With DFT-PBEsol, we obtain for LiNaO$_{4}$SiSr in I-4, no. 82 (under biaxial strain of -3% in the (001) plane) a volume of 11.7 Å³/atom.
With WC+SOC, we obtain for D022 NbPd$_{3}$ in I4/mmm, no. 139 a density of states within about 0.2 eV of the Fermi level of 0.483 states/eV per atom and a mean Fermi velocity of 4.451 10⁵ m/s.
With DFT-r2SCAN, we obtain for Ba$_{2}$Cl$_{2}$FH in P-4m2, no. 115 a volume of 23.3 Å³/atom.
With PET-MAD-S 1.6 (machine-learned potential), we obtain for Ag$_{2}$Cl$_{6}$Hf in R-3, no. 148 a bulk modulus of 16 GPa.
With DFT-r2SCAN, we obtain for InAl4P4Sb in R3m a volume of 23.2 Å³/atom.
With DFT-r2SCAN, we obtain for Co8Al3C in P422 (on the lattice of W8Al3C) a density of states within about 0.4 eV of the Fermi level of 0.707 states/eV per atom, a spin polarisation near the Fermi level of -51.90 % and a largest spin moment on one atom of 1.842 μB.
With r2SCAN+rVV10, we obtain for Ni$_{2}$V in Cmcm, no. 63 a density of states within about 0.2 eV of the Fermi level of 0.678 states/eV per atom, a spin polarisation near the Fermi level of 0.26 % and a largest spin moment on one atom of 0.501 μB.
Calculations on Ge$_{4}$PbSSe$_{4}$ in R3m, no. 160 with DFT-HSE06 yield a calculated smallest direct gap of 0.791 eV and a hole mass (harmonic mean over directions) of 0.183 m_e.
Calculations on O$_{6}$Sc$_{2}$SiZn in R3, no. 146 with HLE16 yield a calculated band gap of 4.48 eV.
Calculations on CsCl-type CoFe (under biaxial strain of -1% in the (111) plane) with DFT-r2SCAN (remark: without LO-TO splitting) yield a highest zone-center phonon of 291 cm-1.
With vdW-DF3-opt1, we obtain for ordered In$_{0.2}$Al$_{0.8}$P$_{0.2}$As$_{0.8}$ in R3m, no. 160 a formation energy of -0.44 eV/atom.
With DFT-r2SCAN, we obtain for CuNiSb$_{2}$ in P-3m1, no. 164 (under biaxial strain of +2% in the (11-20) plane) (remark: without LO-TO splitting) a highest zone-center phonon of 205 cm-1.
Calculations on B$_{2}$CaGeO$_{6}$ in R-3, no. 148 with DFT-PBEsol yield a formation energy of -2.50 eV/atom.
With DFT-PBEsol, we obtain for L12 Pd$_{3}$V (under biaxial strain of +0.8% in the (111) plane) (remark: not the ground state) a volume of 14.3 Å³/atom. Experiment gives unstrained Pd3V (I4/mmm) a volume of 14.34 Å³/atom (diffraction).
Calculations on Cs2SrCl4 in I4/mmm with DFT-PBEsol (remark: without LO-TO splitting) yield a highest zone-center phonon of 255 cm-1.
Calculations on rutile-type F$_{2}$Zn with DFT-PBEsol yield a calculated smallest direct gap of 3.354 eV. When it is measured, the band gap is 7.0 eV.
Calculations on AsNO in P-4, no. 81 (at the lattice parameters of PNO) with DFT-HSE06 yield a calculated band gap of 3.44 eV.
Calculations on 2H-CuO$_{2}$Y in P6$_{3}$/mmc, no. 194 (under biaxial strain of -1% in the (0001) plane) with DFT-PBEsol yield a calculated smallest direct gap of 2.755 eV.
Calculations on ordered Rb$_{0.5}$Li$_{0.5}$Br in Immm, no. 71 (uniaxially strained by +0.75% along [100]) with vdW-DF2 yield an energy relative to the unstrained cell of 0.091 meV/atom and a uniaxial stress, positive in tension of 0.166 GPa.
With PBEsol+D3(BJ), we obtain for CaO$_{4}$Sn$_{3}$ in P-62c, no. 190 (remark: doubtful: it includes the strain energy of another functional's geometry) a formation energy of -1.77 eV/atom.
With r2SCAN+D3(BJ), we obtain for ordered Ta$_{3}$Mo$_{0.5}$W$_{1.5}$ in Amm2, no. 38 a volume of 16.8 Å³/atom.
Calculations on AgCd in R-3m, no. 166 with HISS yield a calculated band gap of 0.00 eV. When AgCd (Pm-3m) is measured, the band gap is 0 eV (metallic, no gap).
With DFT-r2SCAN, we obtain for B$_{4}$VY in P6/mmm, no. 191 a bulk modulus of 218 GPa.
With mBJ, we obtain for Al2CO in R-3m a hole mass (harmonic mean over directions) of 0.696 m_e.